Calculated properties

compound & symmetry & system & theory & remark & result & observed \\
\hline
RhCu2In & P4/mmm & mercury substitutional on indium (Hg_In), sublattice concentration 1/8 & DFT-r2SCAN & - & lattice constant a 3.803 Å; lattice constant c 3.927 Å; mean distance from the doped site to its 12 nearest neighbours 2.726 Å; change in volume per atom 0.063 % & - \\
ordered Sn0.2Ge0.6Si0.2 & R3m & antimony substitutional on tin (Sb_Sn) (site 1 of 2), sublattice concentration 1/6 & DFT-r2SCAN & - & lattice constant a 4.107 Å; lattice constant c 50.63 Å; mean distance from the doped site to its 4 nearest neighbours 2.635 Å; change in volume per atom 0.606 % & - \\
KCl2F & P4/mmm & - & DFT-HSE06 & - & lattice constant a 3.793 Å; lattice constant c 7.061 Å; density 2.108 g/cm³; mean distance to the nearest neighbour 2.306 Å; mean distance from K to its 4 nearest neighbours 2.682 Å & - \\
PbSnS2 & R-3m & gallium substitutional on tin (Ga_Sn), sublattice concentration 1/8 & DFT-r2SCAN & - & lattice constant a 4.143 Å; lattice constant c 40.68 Å; mean distance from the doped site to its 6 nearest neighbours 2.900 Å; change in volume per atom -1.601 % & - \\
Cd2Si2PAs3 & C2 & - & DFT-r2SCAN & - & lattice constant a 12.23 Å; lattice constant b 5.885 Å; lattice constant c 5.845 Å & - \\
InVO4 & Cmcm & - & DFT-r2SCAN & - & lattice constant a 5.756 Å; lattice constant b 8.518 Å; lattice constant c 6.661 Å; density 4.673 g/cm³; mean distance to the nearest neighbour 1.781 Å; mean distance from In to its 6 nearest neighbours 2.169 Å & a = 5.758, b = 8.53, c = 6.587 Å (powder X-ray diffraction, on the paper's own axes); InVO4 (phase not stated): density = 4.61 g/cm³ (crystalline phase) \\
Sr2CaO3 & P-3m1 & barium substitutional on strontium (Ba_Sr), sublattice concentration 1/8 & DFT-r2SCAN & - & lattice constant a 3.585 Å; lattice constant c 8.812 Å; mean distance from the doped site to its 6 nearest neighbours 2.642 Å; change in volume per atom 2.103 % & - \\
Cs2LiCrI6 & P-3m1 & Se substituting for I, 1 in 18 & DFT-r2SCAN & doubtful & lattice constant a 8.168 Å; lattice constant c 6.958 Å; mean distance from the doped site to its 2 nearest neighbours 2.525 Å; change in volume per atom -0.768 % & - \\
Cd2GeAs4 & Pnma & Pb substituting for Ge, 1 in 4 & DFT-r2SCAN & - & lattice constant a 7.319 Å; lattice constant b 7.587 Å; lattice constant c 12.79 Å; mean distance from the doped site to its 4 nearest neighbours 2.696 Å; change in volume per atom 2.262 % & - \\
W2MoSi5C8 & R3m & - & DFT-r2SCAN & - & lattice constant a 3.098 Å; lattice constant c 65.27 Å & - \\
Hf2MnRh & P4/mmm & - & DFT-r2SCAN & - & lattice constant a 3.190 Å; lattice constant c 6.392 Å & - \\
Ba2Pt3AuGa4 & P-4m2 & iridium substitutional on platinum (Ir_Pt) (4-fold site), sublattice concentration 1/12 & DFT-r2SCAN & - & lattice constant a 4.544 Å; lattice constant c 10.36 Å; mean distance from the doped site to its 4 nearest neighbours 2.570 Å; change in volume per atom -0.340 % & - \\
CaHfN2 & R-3m & cadmium substitutional on calcium (Cd_Ca), sublattice concentration 1/16 & DFT-HSE06 & - & lattice constant a 3.278 Å; lattice constant c 16.73 Å; mean distance from the doped site to its 6 nearest neighbours 2.496 Å; change in volume per atom -0.187 % & - \\
Au2In3Sb & P-4m2 & - & DFT-r2SCAN & - & lattice constant a 4.701 Å; lattice constant c 6.645 Å & - \\
Ta14WMo & P4/mmm & - & DFT-r2SCAN & - & lattice constant a 6.568 Å; lattice constant c 6.573 Å & - \\
AgSbF4 & P4/mmm & - & DFT-r2SCAN & - & lattice constant a 3.860 Å; lattice constant c 5.835 Å; density 5.837 g/cm³; mean distance to the nearest neighbour 2.354 Å; mean distance from Sb to its 8 nearest neighbours 2.319 Å & - \\
GaAlPSb & P-4m2 & sulfur substitutional on phosphorus (S_P) (next to 4 Al), sublattice concentration 1/8 & DFT-r2SCAN & - & lattice constant a 4.128 Å; lattice constant c 11.52 Å; mean distance from the doped site to its 4 nearest neighbours 2.484 Å; change in volume per atom 0.213 % & - \\
Nb3B2 & P4/mbm & - & DFT-r2SCAN & - & lattice constant a 6.208 Å; lattice constant c 3.292 Å & a = 6.185, c = 3.281 Å (U3Si2 type) \\
AlNbO4 & P2 & - & DFT-r2SCAN & - & lattice constant a 5.923 Å; lattice constant b 5.332 Å; lattice constant c 9.629 Å; β of the conventional cell 93.21 ° & - \\
Hf2NiAsP & P63/mmc & silver substitutional on nickel (Ag_Ni), sublattice concentration 1/6 & DFT-r2SCAN & - & lattice constant a 3.809 Å; lattice constant c 13.18 Å; mean distance from the doped site to its 3 nearest neighbours 2.343 Å; change in volume per atom 1.962 % & - \\
orthorhombic MgSiN2 & - & strontium substitutional on magnesium (Sr_Mg), sublattice concentration 1/8 & DFT-HSE06 & - & lattice constant a 5.289 Å; lattice constant b 6.570 Å; lattice constant c 5.041 Å; mean distance from the doped site to its 4 nearest neighbours 2.396 Å; change in volume per atom 3.584 % & - \\
CoSn & P63/mmc & - & DFT-r2SCAN & - & lattice constant a 3.855 Å; lattice constant c 5.191 Å; density 8.831 g/cm³; mean distance to the nearest neighbour 2.576 Å; shortest distance between two atoms 2.576 Å & - \\
LaIrZn & P31m & - & DFT-r2SCAN & - & lattice constant a 7.302 Å; lattice constant c 4.064 Å & - \\
Hf4TaC3N2 & Cm & - & DFT-r2SCAN & - & lattice constant a 10.71 Å; lattice constant b 3.225 Å; lattice constant c 7.906 Å & - \\